corundum-type Mg4Ta2O9, -1.5% biaxial strain parallel to (11-20) | HSE06@PBE | computed energy band gap: 6.05 eV
PbZr3O4H6 [Fm-3m], at 12 GPa | mBJ | computed energy band gap: 2.26 eV
monoclinic Ag7 In1 O4 [P2/m] | TPSS | computed energy band gap: 0.28 eV
orthorhombic B1 C3 Nb6 [Amm2] | PBEsol | computed energy band gap: 0.00 eV
InGaAl2O6 [R3], -1.6% biaxial strain in the (0001) plane | PBE | computed energy band gap: 3.18 eV
MoSSe [Cm], at 2 GPa | HSE06@PBE | computed energy band gap: 1.01 eV [experiment: MoSSe (Janus 1H monolayer, P3m1): optical gap 1.75 eV (monolayer, 77 K, photoluminescence)]
cubic cesium hexafluoroaluminate, +2% strain along [111], no Poisson relaxation | HSE06 | computed energy band gap: 8.58 eV
ordered ZrSe1.5Te0.5, ultrathin sheet, cell parameters taken from W2Se3Te | HSE06 | computed energy band gap: 0.00 eV
cubic ferroferric oxide [Fd-3m], +1.6% biaxial strain parallel to (110) | TPSS (remark: not the ground state) | computed energy band gap: 0.00 eV
trigonal Al3 As2 P1 [P3m1], +1% biaxial strain parallel to (0001) | PBEsol | computed energy band gap: 1.31 eV
tetragonal sodium lanthanum oxide [I41/amd] | HSEsol | computed energy band gap: 4.45 eV
Nb4Sb2O [P-6m2] | MS2 | computed energy band gap: 0.00 eV
cubic thallium(I) fluoride [Fm-3m] | HSE06@PBE | computed energy band gap: 2.88 eV
tetragonal niobium diselenide [I41/a] | r2SCAN | computed energy band gap: 0.00 eV [experiment: NbSe2 (P63/mmc): band gap 0 eV (a metal, no gap)]
Ge2S2SeTe [P3m1] | PBE+D3(BJ) | computed energy band gap: 0.00 eV
stishovite (silica) [P42/mnm], at a pressure of 2 GPa | r2SCAN | computed energy band gap: 6.17 eV [experiment: SiO2 (P42/mnm) at ambient pressure: optical gap 8.75 eV (single crystal, 290 K, optical absorption threshold)]
rhombohedral bromide of Millon's base [R3m] | HSE06 | computed energy band gap: 0.00 eV
monoclinic Ga6 N5 P1 [Cm] | HSE06 | computed energy band gap: 0.55 eV
Fe4Co3Ni [Im-3m], -2% uniaxial strain along [111] | PBE | computed energy band gap: 0.00 eV
monoclinic Cl8 In1 Ta1 [P2] | LAK | computed energy band gap: 3.07 eV
tetragonal As2 Ba1 Cu1 Ru1 [I-4m2] | LAK | computed energy band gap: 0.00 eV
tetragonal copper(II) selenide [P4/nmm] | revPBE | computed energy band gap: 0.00 eV
ZrP2S6 [Fdd2] | r2SCAN | computed energy band gap: 2.41 eV
orthorhombic ordered InP0.5As0.5 [Pmn21] | HSE06 | computed energy band gap: 0.64 eV